Q: What does PBE+D3(BJ) give for W4SSe7 (Cm) (+3% uniaxial strain along [100])?
A: The average volume per atom is 20.1 Å^3/atom.

Task: estimate the PET-OMat-S (machine-learned potential) result for BaFe2HfO6 (R3, no. 146).
Answer: average volume per atom 12.9 Å^3/atom

Task: estimate the PBEsol result for Nb (Im-3m) (at 6 GPa).
Answer: average volume per atom 17.0 Å^3/atom
Experiment gives Nb (Im-3m) at ambient pressure a volume of 18.56 Å³/atom (diffraction).

Q: What does PET-MAD-S 1.6 (machine-learned potential) give for Mg4SSe3 (P3m1, no. 156)?
A: The average volume per atom is 25.4 Å^3/atom.

Task: estimate the optB88-vdW result for TaTi3Si3Ge (Pm, no. 6).
Answer: average volume per atom 15.6 Å^3/atom

Task: estimate the PBEsol result for cubic perovskite CaSnO3 (Pm-3m).
Answer: average volume per atom 13.0 Å^3/atom
In experiments on it, the volume is 10.97 Å³/atom (diffraction).

Q: What does PBE give for PtNi3Ge4 (Pm, no. 6)?
A: The average volume per atom is 14.5 Å^3/atom.

Q: What does CHGNet 0.3.0 (machine-learned potential) give for rock-salt CrN (Fm-3m) (remark: not the ground state)?
A: The average volume per atom is 9.0 Å^3/atom.
Experimentally, it has a volume of 8.92 Å³/atom (diffraction).

Q: What does PET-OMat-S (machine-learned potential) give for SnGe2Si3N8 (Pm, no. 6) (ε_[001] = +1%, uniaxial)?
A: The average volume per atom is 12.3 Å^3/atom.

Q: What does PET-OMAD-S (machine-learned potential) give for KLuAg8Sb4 (C2/m, no. 12) (at p = 4.5 GPa)?
A: The average volume per atom is 20.1 Å^3/atom.

Q: What does PET-OMat-S (machine-learned potential) give for stannite copper zinc tin selenide?
A: The average volume per atom is 23.9 Å^3/atom.
Measurements on it find a volume of 22.93 Å³/atom (diffraction).

Q: What does PBE give for K2ReI6 (Fm-3m) (remark: not the ground state)?
A: The average volume per atom is 42.3 Å^3/atom.
Experiment gives K2ReI6 (Pc) a volume of 38.75 Å³/atom (295 K, diffraction).

Task: estimate the PBEsol result for LiAgTaNbO6 (R3, no. 146) (ε_[1-100] = +2%, uniaxial).
Answer: average volume per atom 11.5 Å^3/atom

Q: What does PBE give for Sr2Mn2O5 (P4/mmm, no. 123) (magnetic moments reversed on every other (100) plane)?
A: The average volume per atom is 12.6 Å^3/atom.
Experiment gives Sr2Mn2O5 (Pbam) a volume of 12.58 Å³/atom (diffraction).

Task: estimate the PBEsol result for Cd2MgS3 (I-4m2, no. 119).
Answer: average volume per atom 24.0 Å^3/atom

Q: What does PET-OMAD-S (machine-learned potential) give for Ge2SnSe2Te (Imm2, no. 44)?
A: The average volume per atom is 24.8 Å^3/atom.

Q: What does MACE-MPA-0 (machine-learned potential) give for rock-salt silver(I) chloride (ε_[001] = -1.6%, uniaxial)?
A: The average volume per atom is 22.3 Å^3/atom.
Measurements on unstrained AgCl (Fm-3m) find a volume of 21.33 Å³/atom (diffraction).

Q: What does r2SCAN give for NbMoCSi (R3m, no. 160) (-2.4% (11-20) biaxial strain)?
A: The average volume per atom is 13.4 Å^3/atom.

Task: estimate the PBEsol result for Ba2SrTi3O9 (Cmmm, no. 65) (ε_[100] = +1.2%, uniaxial).
Answer: average volume per atom 12.4 Å^3/atom

Task: estimate the WC result for HfNiSi2 (Pmn2_1, no. 31) (+1% (001) biaxial strain).
Answer: average volume per atom 14.1 Å^3/atom

Task: estimate the PET-MAD-S 1.6 (machine-learned potential) result for Ba2SnTiO6 (Amm2, no. 38) (-0.5% (001) biaxial strain).
Answer: average volume per atom 13.5 Å^3/atom

Task: estimate the optB88-vdW result for Ge2SSe (Pmc2_1, no. 26).
Answer: average volume per atom 24.2 Å^3/atom

Task: estimate the MACE-MPA-0 (machine-learned potential) result for WTeO6 (P4mm).
Answer: average volume per atom 14.1 Å^3/atom

Task: estimate the r2SCAN result for Sn3Ge4Te7 (C2/m, no. 12) (-1.5% (010) biaxial strain).
Answer: average volume per atom 28.3 Å^3/atom

Q: What does LDA give for CdI2-type manganese diiodide (at p = 6 GPa) (remark: not the ground state)?
A: The average volume per atom is 26.6 Å^3/atom.

Task: estimate the LDA result for InGaAlSb3 (P3m1, no. 156).
Answer: average volume per atom 29.9 Å^3/atom

Task: estimate the PBE result for Ga3P2As (Imm2, no. 44) (ε_[001] = +1.2%, uniaxial).
Answer: average volume per atom 21.9 Å^3/atom

Q: What does PBEsol give for MnPtNi6 (Fm-3m) (+1.5% uniaxial strain along [001])?
A: The average volume per atom is 11.4 Å^3/atom.

Q: What does PBEsol give for In3GaO6 (R3) (-2.4% biaxial strain in the (11-20) plane)?
A: The average volume per atom is 11.6 Å^3/atom.

Task: estimate the PBE+U result for Ti2N2O (Cmc2_1, no. 36).
Answer: average volume per atom 16.9 Å^3/atom

Q: What does PET-OMat-S (machine-learned potential) give for rhombohedral germanium monotelluride?
A: The average volume per atom is 28.3 Å^3/atom.
In experiments on GeTe (Fm-3m), the volume is 27.16 Å³/atom (diffraction).

Q: What does PBE give for SnGeN2 (I-42d, no. 122)?
A: The average volume per atom is 15.0 Å^3/atom.